Computed values

- Ca2ZnO3 (Cmc21): G0W0@r2SCAN calculated minimum direct gap minus fundamental gap from G0W0, excluding exciton binding 0.14 eV
- spinel manganese chromite: r2SCAN+U bulk modulus K 187 GPa; vs expt.: bulk modulus 199.2 GPa (powder, synchrotron XRD in diamond-anvil cell to 9 GPa)